First-principles data

Formula & Space group & Case & Method & Remark & Result & experiment \\
\hline
alpha-HfNBr & - & V$_{\mathrm{Hf}}$[0], 24-atom simulation cell, with respect to the elemental phases & PBE+D3(BJ) & - & defect formation enthalpy ΔH$_{f}$ 12.1 eV & - \\
4H-SiC(10$\bar{1}$0) slab & #186 & H-terminated 8.0 Å slab & HSE06@PBE & - & calculated band gap 3.8 eV & bulk SiC (4H, P63mc): band gap = 3.26 eV (indirect) \\
InLiO & P4/mmm & (110) surface, 10.4 Å film & DFT (PBE) & doubtful: it includes the strain energy of another functional's geometry & γ$_{surf}$ 0.3 J/m² & - \\
YInSc$_{4}$AlN$_{7}$ & #44 & - & DFT (PBE) & - & formation energy per atom -1.3 eV atom⁻¹ & - \\
rock-salt PbTe & - & - & DFT (PBE) & - & average volume per atom 35 Å^3/atom & volume = 33.61 Å³/atom (298 K, diffraction) \\
Janus PtSSe & #156 & two-dimensional (2D) nanosheet, 2 layers thick & MS2 & - & calculated minimum vertical band gap 1.067 eV & - \\
Co$_{2}$NiSi$_{6}$(11$\bar{2}$0) slab & #164 & 3.8 Å thick film & DFT (PBEsol) & - & density of states within about 0.2 eV of the Fermi energy 0.488 states/eV per atom & - \\
SrMgSe2 & P4/mmm & (110) surface, 8.9 Å film & HSE06@PBE & - & ionisation energy 5.1 eV & - \\
SnMgTiTe$_{4}$ & - & Sn$_{\mathrm{Mg}}$[0] in a sheet, simulation box of 28 atoms & DFT (PBE) & - & separation of the outermost nuclei along the surface normal 11.23 angstrom; mean outward relaxation of the nearest neighbours around the defect 0.157 angstrom; largest host-atom relaxation distance 0.163 angstrom & - \\
WCu & P4/mmm & (110) surface, 11.2 Å film & DFT (PBEsol) & - & electron work function 4.5 eV & - \\
Sc$_{2}$GaAlO$_{6}$ & #8 & - & MACE-MPA-0 (machine-learned potential) & - & G$_{H}$ 59.29 GPa; E$_{Hill}$ 156.7 GPa; VRH Poisson's ratio 0.322 & - \\
CoNiSi4 & C2/m & (001) surface, 19.2 Å film & DFT-LDA & - & average distance from each atom to its closest neighbor 2.274 angstrom; slab thickness between the outermost nuclei 18.24 angstrom; min. internuclear distance 2.236 angstrom & - \\
CuAl$_{5}$ & #10 & - & DFT-LDA & - & calculated band gap 0.0 eV & - \\
In$_{2}$Ga$_{2}$As$_{3}$Sb & #1 & - & DFT (PBE) & - & a-axis length 4.289 angstrom; lattice parameter b 7.422 angstrom; cell length c 7.491 angstrom & - \\
KFe$_{2}$As$_{2}$ & #139 & - & revPBE & - & magnetization M 0.3 μ_B/atom & - \\
wurtzite GaP & P63mc & (11-20) surface, 7.7 Å film & optB88-vdW & - & electron affinity χ 3.9 eV & GaP (F-43m): electron affinity = 4 eV (300 K) \\